Calculated properties

Q: What does DFT-PBEsol give for RuCo2Si6 [P-3m1]?
A: The electronic DOS in a window of about ±0.2 eV centered on the Fermi energy is 0.352 states/eV per atom.

Task: estimate the DFT-r2SCAN result for Pt [Fm-3m].
Answer: electronic DOS in a window of about ±0.2 eV centered on the Fermi energy 1.773 states/eV per atom and mean carrier speed at the Fermi energy 4.189 10⁵ m/s

Task: estimate the DFT-PBEsol result for NaCuHfSe3 [Pnma] (+1.2% uniaxial strain along [001]).
Answer: V/N 22 Å3/atom
In experiments on unstrained NaCuHfSe3 (Pnma), the volume is 22.00 Å³/atom (diffraction).

Task: estimate the DFT (LDA) result for Mg6S5Se [P3m1] (-2% biaxial strain in the (10-10) plane).
Answer: CBM effective mass 0.23 m_e

Task: estimate the DFT (LDA) result for Sr3ZrHfTiO9 [Amm2] ((100) biaxial strain, ε = +0.75%).
Answer: V/N 13 Å3/atom

Q: What does GFN1-xTB (tight binding) give for Ge5Sn3 [Amm2] (at 5 GPa)?
A: The V/N is 25 Å3/atom.

Task: estimate the DFT-PBE result for PdPt3GeSi3 [Pm] (lattice parameters set to PdNi3GeSi3 values).
Answer: nearest-neighbor distance averaged over all atoms 2.374 Å and ⟨d⟩ from the Pt site to its 10 NNs 2.575 Å

Task: estimate the DFT (LDA) result for WMoTe4 [P-6m2].
Answer: ΔEf -0.2 eV atom⁻¹

Task: estimate the PBE+D3(BJ) result for AuSbAsBr [R3m].
Answer: V/N 29 Å3/atom

Task: estimate the rev-vdW-DF2 result for Sn3GeO4 [Cm] (remark: doubtful: the cell's symmetry or starting geometry may have kept it from a lower structure).
Answer: CBM effective mass 0.34 m_e

Q: What does DFT-PBE give for TiS [P4/nmm] (remark: doubtful)?
A: The cell length c is 6.128 Å.

Task: estimate the PET-OMAD-S (machine-learned potential) result for rock-salt MgSe [Fm-3m].
Answer: aggregate compressional wave velocity VP 5.307 km s⁻¹, vt (polycrystal) 3.157 km s⁻¹ and Debye temperature from elastic wave velocities 382.1 K

Task: estimate the DFT-PBE result for Li6Hf2S7 [C2/c].
Answer: CBM effective mass 0.87 m_e

Q: What does DFT-PBEsol give for Zn2SSe [P3m1] ((0001) biaxial strain, ε = +1.5%)?
A: The unit-cell edge length a is 3.944 Å, the cell length c is 18.91 Å, the ρ_calc is 4.729 g/cm³, the nearest-neighbor distance averaged over all atoms is 2.369 Å, the shortest bond length from S to its first coordination sphere is 2.321 Å and the longest S bond length in the first coordination shell is 2.381 Å.

Task: estimate the SCAN result for NiO [Fm-3m] ((001) biaxial strain, ε = +2.4%) (remark: not the ground state).
Answer: theoretical electronic band gap 0.5 eV
In the lab, unstrained NiO (rock salt, Fm-3m) shows a band gap of 3.7 eV.

Task: estimate the DFT-PBE result for Ba2TiRuO6 [P4/mmm] (biaxially strained by +1.5% in the (100) plane, cell otherwise fixed).
Answer: electronic DOS in a window of about ±0.2 eV centered on the Fermi energy 0.392 states/eV per atom, spin polarisation in the vicinity of the Fermi level 18.86 %, strain energy Es 6.062 meV/atom and average in-plane stress (σxx + σyy)/2 (tensile > 0) 5.070 GPa

Task: estimate the DFT-PBEsol result for GeBiInSe4 [I-4m2].
Answer: unit-cell edge length a 5.680 Å, cell length c 10.99 Å, ρ_calc 6.673 g/cm³ and nearest-neighbor distance averaged over all atoms 2.785 Å

Q: What does DFT-PBE give for AlB2-type ZrB2 (+1.2% [11-20] uniaxial strain)?
A: The lowest q = 0 optical phonon frequency ν_opt (minus sign if imaginary) is 440.8 1/cm.

Q: What does HSE06@PBE give for rock-salt RbF [Fm-3m] ((110) biaxial strain, ε = -1%)?
A: The theoretical direct gap Eg,dir is 7.657 eV.
Experimentally, unstrained RbF (rock salt, Fm-3m) has a band gap of 10.3 eV (mostly low-temperature values).

Q: What does WC give for Sr2NbSnO6 [I4/m]?
A: The electronic DOS in a window of about ±0.2 eV centered on the Fermi energy is 0.186 states/eV per atom.

Task: estimate the DFT-PBE result for AuInO2 [P63/mmc].
Answer: ρ_calc 9.295 g/cm³, nearest-neighbor distance averaged over all atoms 2.102 Å, unit-cell edge length a 3.373 Å, cell length c 12.47 Å and ⟨d⟩ from the In site to its 6 NNs 2.214 Å

Task: estimate the DFT-PBE result for ZrVN2 [P4/mmm] (lattice parameters set to ZrTiN2 values).
Answer: electronic DOS in a window of about ±0.2 eV centered on the Fermi energy 0.749 states/eV per atom, mean carrier speed at the Fermi energy 3.369 10⁵ m/s, spin polarisation in the vicinity of the Fermi level 52.91 %, polycrystalline shear modulus in the Voigt-Reuss-Hill approximation 133.6 GPa, E_VRH 331.2 GPa and elastic stiffness constant C11 379.4 GPa

Q: What does DFT-PBE give for CdZn4S5 [I-4m2] (+3% biaxial strain in the (110) plane)?
A: The V/N is 22 Å3/atom.

Task: estimate the PBE+D3 result for LiCu2 [P-3m1] (lattice parameters set to LiAg2 values).
Answer: theoretical electronic band gap 0.0 eV

Q: What does DFT-PBEsol give for LiMg2 [P-3m1]?
A: The elastic stiffness constant C33 is 62.13 GPa and the elastic stiffness constant C44 is 13.61 GPa.

Task: estimate the MS2 result for GePbC2 [R3m].
Answer: electronic DOS in a window of about ±0.2 eV centered on the Fermi energy 0.305 states/eV per atom and mean carrier speed at the Fermi energy 6.679 10⁵ m/s

Task: estimate the DFT-PBE result for NaInSe2 [R-3m].
Answer: ΔEf -0.8 eV atom⁻¹

Task: estimate the DFT-PBEsol result for ilmenite-type CaSnO3.
Answer: CBM effective mass 0.37 m_e

Task: estimate the MACE-MPA-0 (machine-learned potential) result for NiAgAl2 [R-3m].
Answer: incompressibility 101 GPa

Q: What does WC give for NiZrF6 [Fm-3m]?
A: The magnetic moment per atom is 0.2 μ_B/atom.

Task: estimate the DFT-PBE result for MgCdSe2 [R3m] (-1% biaxial strain in the (10-10) plane).
Answer: V/N 28 Å3/atom

Task: estimate the PET-MAD-S 1.6 (machine-learned potential) result for CsHg4As3 [P4/mmm] (on the lattice of CsCd4As3).
Answer: lowest q = 0 optical phonon frequency ν_opt (minus sign if imaginary) -46.60 1/cm